Calculated properties

Formula  Symmetry  System  observed  Functional  Remark  Result
CrRu3  Imm2  (100) surface, film thickness 6.7 Å  -  r²SCAN  doubtful: the cells may be in different spin or electronic states, so their differences needn't come from the stated change  vacuum work function 4.30 eV
ordered W0.5Mo0.5RhCo2  Amm2  -  -  r²SCAN  -  length of lattice vector a 4.213 Å; b-axis lattice constant 5.237 Å; cell parameter along the c axis 9.053 Å
TiMnFeAl  F-43m  (110) surface, 4.1 Å film  -  MACE-MPA-0 (machine-learned potential)  -  specific surface energy 2.07 J/m²
Ga2PbBr6  R3  Sn at the Ga position (Sn_Ga) (site 1 of 2), sublattice concentration 1/8  -  rSCAN  -  net spin magnetic moment per cell 1 Bohr magnetons; largest local magnetic moment (spin contribution) 0.334 Bohr magnetons
Na2SrO2  P-3m1  (11-20) surface, film thickness 5.6 Å  -  HSE  -  computed minimum direct band gap 2.661 eV
CaMgIn  P4/nmm  -  -  r²SCAN  -  length of lattice vector a 4.498 Å; cell parameter along the c axis 8.270 Å; mass per unit volume 3.558 g/cm3; ⟨dNN⟩ 3.113 Å; shortest interatomic distance 3.025 Å
ordered Ge0.5Si0.5O2  Cmmm  (010) surface, film thickness 6.1 Å  -  HSEsol  -  VBM depth below vacuum 9.27 eV
Ti4CuGa5  P4/m  (110) surface, film thickness 4.4 Å  -  r2SCAN+SOC  -  computed Eg 0.00 eV
AgCo2NiF8  Cmmm  (100) surface, 9.9 Å film  -  r²SCAN  not the ground state  vacuum work function 6.36 eV
Cr3WMo2C6  P3m1  neutral vacancy on the C sublattice (V_C) (site 2 of 6), supercell size: 48 atoms  -  HSE  -  near-Fermi-level density of states (DOS, window half-width ≈ 0.4 eV) 0.205 states/eV per atom
Ir3Co4  R-3m  (11-20) surface, film thickness 6.6 Å  -  GGA-PBEsol  -  specific surface energy 2.93 J/m²
SbPS4  C222_1  (110) surface, film thickness 10.9 Å  -  HISS+SOC  doubtful: the cells may differ in a second way, such as a distortion that only some of them made, so their differences needn't come from the stated change  computed minimum direct band gap 3.256 eV
Sc2AsSe  R-3m  (11-20) surface, film thickness 5.7 Å  -  r2SCAN+SOC  -  near-Fermi-level density of states (DOS, window half-width ≈ 0.2 eV) 0.445 states/eV per atom
RbCrF6  R-3  (11-20) surface, 7.5 Å film  -  BLYP  -  VBM depth below vacuum 7.11 eV
ordered BeAl0.5Ga0.5SiN3  P1  -  -  r²SCAN  -  E_f -1.31 eV/atom
FeCo7  P-6m2  -  -  PET-OMat-S (machine-learned potential)  -  E_f 0.02 eV/atom
Y2PdAg  P4/mmm  neutral vacancy on the Y sublattice (V_Y), supercell size: 32 atoms  -  r²SCAN  -  average nearest-neighbor outward relaxation at the defect site -0.019 Å; maximum displacement of a host atom from its unrelaxed position 0.754 Å
LaYFe2CGe2  Cm  -  -  HSEsol  -  computed Eg 0.00 eV
ordered Hg0.25Zn0.75Se0.5Te0.5  R3m  -  -  r²SCAN  -  E_f -0.53 eV/atom
ordered Ga0.25Al0.75As  R3m  -  -  r²SCAN  -  length of lattice vector a 4.013 Å; cell parameter along the c axis 78.63 Å
CsCl-type LaIn  -  neutral vacancy on the La sublattice (V_La), 32-atom cell, In-rich growth conditions  -  GGA-PBEsol  doubtful  formation energy E_f 1.01 eV
GdCo2B2C  I4/mmm  -  -  PET-OMat-S (machine-learned potential)  -  cell volume per atom 10.9 Å³ per atom
ordered W0.5Mo0.5S1.5Se0.5  P2/m  sheet, 2L  -  r2SCAN+D3(BJ)  -  VBM depth below vacuum 5.76 eV
ordered Hg0.875Zn0.125Te  Pm  P at the Te position (P_Te) (site 4 of 8), sublattice concentration 1/16  -  r2SCAN+SOC  doubtful: it includes the strain energy of another functional's geometry  substitution energy 0.87 eV
Pt3Cu2  P-3m1  -  -  BEEF-vdW  -  near-Fermi-level density of states (DOS, window half-width ≈ 0.2 eV) 0.770 states/eV per atom
K4Sr3CdBi4  I-42m  -  -  r²SCAN  -  directionally averaged hole effective mass (harmonic mean) 1.452 m₀; G_VRH 7.65 GPa; aggregate Young's modulus Y (VRH) 19.67 GPa; mixing energy relative to KSrBi and KCdBi in the P4/nmm structure -3.289 meV atom⁻¹; ν (Hill average) 0.286; aggregate compressional wave velocity VP 2.406 km/s
HfTaNbC3  P3m1  B at the C position (B_C) (site 5 of 6), sublattice concentration 1/24  -  HSE  doubtful: this method may have relaxed the cell to another structure than the given one  substitution energy 0.11 eV
Rh3Ni  Pmmm  (110) surface, film thickness 10.8 Å  -  GGA-PBEsol  -  vacuum work function 5.28 eV
SrCaSn  Pnma  -  volume 35.12 Å³/atom (diffraction)  PET-MAD-S 1.6 (machine-learned potential)  -  cell volume per atom 35.1 Å³ per atom
Sc2InAlN4  P4mm  (110) surface, 4.5 Å film  -  HSE  -  computed Eg 2.39 eV
ScCuGe  P31m  Si at the Ge position (Si_Ge) (next to 3 Cu and 6 Sc), sublattice concentration 1/9  -  r2SCAN+SOC  doubtful: it includes the strain energy of another functional's geometry  substitution energy 0.06 eV
SrNiGe3  I4mm  neutral vacancy on the Ge sublattice (V_Ge) (6-fold site), 25-atom supercell, referenced to the pure elements  -  GGA-PBEsol  -  formation energy E_f 1.65 eV